DFT results

| formula | space group | system | theory | result | observed |
|---|---|---|---|---|---|
| NaSbO3 | R-3c, rhombohedral | - | DFT-HSE06 | computed smallest valence-to-conduction band separation at the same k-point 2.82 eV | NaSbO3 (ilmenite, R-3): band gap = 3.6 eV |
| BeLiSb | Pnma, orthorhombic | - | r2SCAN+rVV10 | computed smallest valence-to-conduction band separation at the same k-point 1.14 eV | - |
| SnI2 | P-3m1, trigonal | - | DFT-HSE06 | computed smallest valence-to-conduction band separation at the same k-point 2.31 eV | SnI2 (layered 2H-PbI2 type (1T) monolayer, P-3m1): band gap = 2.94 eV (monolayer, film, scanning tunnelling spectroscopy) |
| InCsCl4 | Pnma, orthorhombic | - | DFT-HSE06 | computed smallest valence-to-conduction band separation at the same k-point 5.24 eV | - |
| MgSiO3 | R3c | - | DFT-HSE06 | computed smallest valence-to-conduction band separation at the same k-point 7.58 eV | MgSiO3 (enstatite, Pbca): band gap = 8.8 eV (300 K, normal-incidence specular reflectance) |
| KSbCl6 | C2/c | - | DFT-HSE06 | computed smallest valence-to-conduction band separation at the same k-point 3.40 eV | - |
| Li2CN2 | R-3m | - | DFT-HSE06 | computed smallest valence-to-conduction band separation at the same k-point 5.56 eV | - |
| Cu2BeHfTe4 | P-42m | - | DFT-HSE06 | computed smallest valence-to-conduction band separation at the same k-point 2.27 eV | - |
| MoVRbO6 | P1, triclinic | no spin | DFT-r2SCAN | computed smallest valence-to-conduction band separation at the same k-point 2.66 eV | - |
| RePbO4Cl | Cm, monoclinic | - | DFT-HSE06 | computed smallest valence-to-conduction band separation at the same k-point 3.84 eV | - |
| AlIn2NaF6 | Fm-3m, cubic | - | DFT-HSE06 | computed smallest valence-to-conduction band separation at the same k-point 4.08 eV | - |
| Rb2KMoO3F3 | R3 | - | DFT-HSE06 | computed smallest valence-to-conduction band separation at the same k-point 5.54 eV | - |
| Zn2SeBr2 | P-4m2, tetragonal | - | HSE06+D3 | computed smallest valence-to-conduction band separation at the same k-point 3.30 eV; theoretical density 4.78 g/cm³; energy above the lowest-energy combination of other phases 6 meV/atom | - |
| K2Sr2ThO5 | C2/m | - | DFT-HSE06 | computed smallest valence-to-conduction band separation at the same k-point 5.17 eV | - |
| Y2BaF8 | C2/m, monoclinic | - | DFT-HSE06 | computed smallest valence-to-conduction band separation at the same k-point 9.58 eV | - |
| ordered K1.5Na0.5S2O3 | P-3m1, trigonal | - | DFT-HSE06 | computed smallest valence-to-conduction band separation at the same k-point 5.09 eV; theoretical density 2.12 g/cm³; energy above the lowest-energy combination of other phases 68 meV/atom | - |
| CdCl | Immm, orthorhombic | - | DFT-HSE06 | computed smallest valence-to-conduction band separation at the same k-point 3.23 eV | - |
| Br4Cl3F | Amm2, orthorhombic | - | DFT-HSE06 | computed smallest valence-to-conduction band separation at the same k-point 2.87 eV | - |
| CdLi4P2 | R-3m, rhombohedral | - | DFT-HSE06 | computed smallest valence-to-conduction band separation at the same k-point 2.13 eV | - |
| NaBeH3 | C2/m | - | DFT-HSE06 | computed smallest valence-to-conduction band separation at the same k-point 5.72 eV; theoretical density 0.95 g/cm³ | - |
| PON | Pnma, orthorhombic | - | DFT-HSE06 | computed smallest valence-to-conduction band separation at the same k-point 5.36 eV; theoretical density 2.49 g/cm³; energy above the lowest-energy combination of other phases 41 meV/atom | - |
| cubic perovskite ZrSrO3 | - | - | DFT-HSE06 | computed smallest valence-to-conduction band separation at the same k-point 5.27 eV | - |
| AlCuSeS | Pmm2, orthorhombic | - | DFT-HSE06 | computed smallest valence-to-conduction band separation at the same k-point 2.20 eV; theoretical density 4.15 g/cm³; energy above the lowest-energy combination of other phases 24 meV/atom | - |
| CaNa2O2 | P-3m1, trigonal | - | HSE06+D3 | computed smallest valence-to-conduction band separation at the same k-point 4.70 eV; theoretical density 3.04 g/cm³; energy above the lowest-energy combination of other phases 60 meV/atom | - |
| BeLiKF4 | I-4, tetragonal | - | r2SCAN+rVV10 | computed smallest valence-to-conduction band separation at the same k-point 7.68 eV | - |
| AcHO | R-3m, rhombohedral | - | DFT-HSE06 | computed smallest valence-to-conduction band separation at the same k-point 4.84 eV | - |
| BaK4P2Se | I4/mcm, tetragonal | - | DFT-HSE06 | computed smallest valence-to-conduction band separation at the same k-point 1.46 eV | - |
| PtSiS | Pca21, orthorhombic | - | DFT-HSE06 | computed smallest valence-to-conduction band separation at the same k-point 2.41 eV; theoretical density 8.79 g/cm³ | - |
| SbPO4 | P21/m, monoclinic | - | DFT-HSE06 | computed smallest valence-to-conduction band separation at the same k-point 5.88 eV | - |
| ZrRb3F7 | P4/mbm, tetragonal | - | DFT-r2SCAN | computed smallest valence-to-conduction band separation at the same k-point 5.57 eV | - |
| wurtzite BeS | - | - | DFT-HSE06 | computed smallest valence-to-conduction band separation at the same k-point 6.24 eV; theoretical density 2.38 g/cm³; energy above the lowest-energy combination of other phases 7 meV/atom | BeS (cubic, F-43m): density = 2.36 g/cm³ (298 K) |
| ordered Cs0.5Rb0.5C | Pnma, orthorhombic | - | DFT-HSE06 | computed smallest valence-to-conduction band separation at the same k-point 4.50 eV; computed electronic band gap E_g with SOC included 4.50 eV | - |